Calculated properties

formula	space group	theory	remark	result	measured
HfMo4Si3	I4/mcm	PBE	-	bulk elastic modulus 205 GPa	-
DyIr4Ge2	P42/mnm, #136	PBE	4f moments left out	magnetic moment per atom 0.00 μB per atom	-
CsFeTi2Te2	P4/mmm	r2SCAN	-	E_f -0.35 eV per atom	-
FeCoIrAl	P4mm	r2SCAN	the magnetic order is undecided	largest site-resolved magnetic moment 3.26 Bohr magnetons; volume magnetization μ0M 1.15 T; magnitude of the spin polarisation of the Fermi-level density of states 7 %; ferromagnetic stabilization energy relative to the lowest competing magnetic order 3 meV per magnetic atom	-
cubic double perovskite barium iron molybdate	-	r2SCAN	-	volume 13.1 Å^3/atom	volume 13.13 Å³/atom (diffraction)
CsNaCl2	Fm-3m	HSE06	-	theoretical VBM–CBM gap 5.54 eV	-
EuCO3	Pmmn	r2SCAN	-	density 6.13 g cm⁻³; energy above the lowest-energy combination of other phases 86 meV atom⁻¹; cohesive energy 5.97 eV per atom	-
tin(IV) selenite	P21/c, #14	HSE06	-	theoretical VBM–CBM gap 4.95 eV	-